First-principles data

GGA-PBEsol run on Al₆GaP₄As₃ in No. 160, -2% biaxial strain in the (11-20) plane finished: a-axis length = 3.881 Å, c = 66.00 Å, mass density = 3.302 g/cm^3, mean NN distance = 2.359 Å, shortest Al–neighbor distance in the first coordination shell = 2.337 Å, longest Al bond length in the first coordination shell = 2.422 Å
HSE run on chalcopyrite AlCuTe₂, -0.8% biaxial strain in the (001) plane finished: a-axis length = 6.021 Å, c = 12.12 Å, mass density = 5.227 g/cm^3, mean NN distance = 2.605 Å, shortest Al–neighbor distance in the first coordination shell = 2.628 Å, longest Al bond length in the first coordination shell = 2.628 Å [experimental value: unstrained AlCuTe2 (I-42d): a = 5.96, c = 11.78 Å (experimental value quoted from Hahn et al.); unstrained AlCuTe2 (chalcopyrite, I-42d): density 5.5 g/cm³]
r²SCAN run on Zr3Sc3Ru2Pd4 in I4/mmm, -1.6% biaxial strain in the (110) plane finished: a-axis length = 4.600 Å, c = 19.78 Å, mass density = 8.227 g/cm^3, mean NN distance = 2.813 Å, shortest Sc–neighbor distance in the first coordination shell = 2.801 Å, longest Sc bond length in the first coordination shell = 3.345 Å
r²SCAN run on Si₂CGe in No. 115 finished: a-axis length = 3.454 Å, c = 5.053 Å, mass density = 3.879 g/cm^3, mean NN distance = 2.075 Å, shortest Si–neighbor distance in the first coordination shell = 2.000 Å, longest Si bond length in the first coordination shell = 2.000 Å
r²SCAN run on ScMgNO in No. 123, +2.4% uniaxial strain along [001] finished: a-axis length = 3.099 Å, c = 4.475 Å, mass density = 3.835 g/cm^3, mean NN distance = 2.191 Å, shortest O–neighbor distance in the first coordination shell = 2.191 Å, longest O bond length in the first coordination shell = 2.238 Å
r²SCAN run on W₂ZnO₄ (tungsten zinc oxide) in No. 227, -1.5% biaxial strain in the (111) plane finished: a-axis length = 8.519 Å, mass density = 10.69 g/cm^3, mean NN distance = 1.935 Å, shortest W–neighbor distance in the first coordination shell = 2.114 Å, longest W bond length in the first coordination shell = 2.122 Å, ε_⊥ (normal to the (111) plane) = 2.786 %
r²SCAN run on wurtzite ZnTe in No. 186, +0.75% uniaxial strain along [11-20] finished: a-axis length = 4.312 Å, c = 7.087 Å, mass density = 5.588 g/cm^3, mean NN distance = 2.647 Å, shortest Zn–neighbor distance in the first coordination shell = 2.647 Å, longest Zn bond length in the first coordination shell = 2.652 Å [experimental value: unstrained ZnTe (hexagonal high-temperature form, P63mc): a = 4.31, c = 7.09 Å (high-temperature form, above 430 C); unstrained ZnTe (zincblende, F-43m): density 5.65 g/cm³ (300 K)]
r²SCAN run on ZnSr₂O₂Br₂ in No. 12 finished: a-axis length = 11.50 Å, b = 4.016 Å, c = 7.864 Å, mass density = 4.669 g/cm^3, mean NN distance = 2.365 Å, β (conventional cell) = 122.1 °
r²SCAN run on VB in I41/amd finished: a-axis length = 2.989 Å, c = 16.05 Å, mass density = 5.721 g/cm^3, mean NN distance = 2.011 Å [experimental value: VB (Cmcm): density 5.6 g/cm³ (specific gravity)]
GGA-PBEsol run on K₆Hg₃O (potassium mercury oxide) in No. 12 finished: a-axis length = 13.14 Å, b = 7.754 Å, c = 7.171 Å, mass density = 3.898 g/cm^3, mean NN distance = 2.656 Å, β (conventional cell) = 96.25 °
r²SCAN run on HfSnO₄ (hafnium tin oxide) in No. 65, at 2.5 GPa finished: a-axis length = 6.738 Å, b = 6.789 Å, c = 3.190 Å, mass density = 8.220 g/cm^3, mean NN distance = 2.063 Å, shortest O–neighbor distance in the first coordination shell = 2.055 Å
r²SCAN run on intermetallic TaPd in No. 123 finished: a-axis length = 2.795 Å, c = 4.107 Å, mass density = 14.87 g/cm^3, mean NN distance = 2.795 Å, average bond length from Ta to its 12 closest atoms = 2.832 Å